We ran BEEF-vdW on W2GeSi3 (space group P4/mmm) and found that its cell volume per atom is 14.1 Å³ per atom.
When PtAu (space group R-3m) is calculated with HSE06 hybrid DFT, the cell volume per atom is 16.2 Å³ per atom.
When CuPt-type InGaP2 is calculated with DFT (PBEsol), the cell volume per atom is 22.7 Å³ per atom.
We ran PET-OMAD-S (machine-learned potential) on bismuth(III) oxide (space group Fdd2) and found that its cell volume per atom is 23.7 Å³ per atom. Experimentally, Bi2O3 (P-421c) has a volume of 16.91 Å³/atom (diffraction).
We ran rSCAN on YSc2AlN4 (space group Cmmm) and found that its cell volume per atom is 11.4 Å³ per atom.
When TaMo3 (space group Fm-3m) is calculated with r2SCAN meta-GGA, the cell volume per atom is 16.1 Å³ per atom.
When BaRh2Sn (space group R-3m) (uniaxial [0001] strain of +1.5%) is calculated with DFT (PBEsol), the cell volume per atom is 24.9 Å³ per atom.
We ran DFT (PBEsol) on ZrTiZn4 (space group F-43m) (+1.5% (001) biaxial strain) and found that its cell volume per atom is 15.6 Å³ per atom.
We ran r2SCAN meta-GGA on Si4GeC3 (space group P-43m) and found that its cell volume per atom is 12.7 Å³ per atom.
When Ga4NP2As (space group R3m) is calculated with r²SCAN+SOC, the cell volume per atom is 18.6 Å³ per atom.
When IrPtAl4 (space group C2/m) is calculated with MACE-MPA-0 (machine-learned potential), the cell volume per atom is 14.6 Å³ per atom.
When TaNbRh4Al6 (space group I4/mmm) is calculated with HSE06 hybrid DFT, the cell volume per atom is 14.2 Å³ per atom.
When VCo2Zn (space group P4/mmm) is calculated with WC, the cell volume per atom is 11.3 Å³ per atom.
We ran HISS on ScZnGaAl (space group Pmmm) and found that its cell volume per atom is 16.7 Å³ per atom.
We ran HISS on VSn3 (space group I4/mmm) and found that its cell volume per atom is 23.7 Å³ per atom.
When Ca4Mg2SbAsBi2 (space group Cm) is calculated with PET-MAD-S 1.6 (machine-learned potential), the cell volume per atom is 29.3 Å³ per atom.
We ran r²SCAN+rVV10 on RbTl2NbSe4 (space group I-42m) (1 GPa) and found that its cell volume per atom is 30.5 Å³ per atom.
When Zr4AuCu (space group I422) is calculated with r2SCAN meta-GGA, the cell volume per atom is 20.1 Å³ per atom.
When Au2Ag2Al (space group I4/mmm) is calculated with HSE06 hybrid DFT, the cell volume per atom is 17.0 Å³ per atom.
When CdMg2STe2 (space group C222) is calculated with HSE06 hybrid DFT, the cell volume per atom is 26.9 Å³ per atom.
We ran DFT-LDA on Zr2S (space group P63/mmc) and found that its cell volume per atom is 19.3 Å³ per atom.
We ran PET-OMat-S (machine-learned potential) on Pd2P (space group Fm-3m) and found that its cell volume per atom is 15.7 Å³ per atom.
We ran BEEF-vdW on FeC2N2S2 (space group P-1) and found that its cell volume per atom is 17.4 Å³ per atom. In the lab, FeC2N2S2 (C2/m) shows a volume of 16.92 Å³/atom (10 K, diffraction).
We ran DFT-LDA on ZnAlBO4 (space group I-4) (12 GPa) and found that its cell volume per atom is 9.2 Å³ per atom.
We ran MACE-MPA-0 (machine-learned potential) on Al3GaPSb3 (space group Amm2) and found that its cell volume per atom is 27.4 Å³ per atom.
When NbZn2Ag (space group P4/mmm) is calculated with PET-OMAD-S (machine-learned potential), the cell volume per atom is 15.3 Å³ per atom.
When Ca3NF3 (space group P21/m) is calculated with r²SCAN+D3(BJ)-ATM, the cell volume per atom is 15.0 Å³ per atom.
We ran r2SCAN meta-GGA on CuHg2GaTe4 (space group Cm) and found that its cell volume per atom is 31.2 Å³ per atom.
We ran DFT-LDA on K3HCl2 (space group P-3m1) (uniaxial [11-20] strain of -1.5%) and found that its cell volume per atom is 25.4 Å³ per atom.
We ran PET-MAD-S 1.6+D3(BJ) (machine-learned potential) on YAt3 (space group Cmcm) and found that its cell volume per atom is 39.0 Å³ per atom.
We ran DFT-LDA on In3N2 (space group C2/m) and found that its cell volume per atom is 14.9 Å³ per atom.
When Pb3Sn2SeTe4 (space group R-3m) (+0.8% (11-20) biaxial strain) is calculated with PET-OMat-S (machine-learned potential), the cell volume per atom is 33.7 Å³ per atom.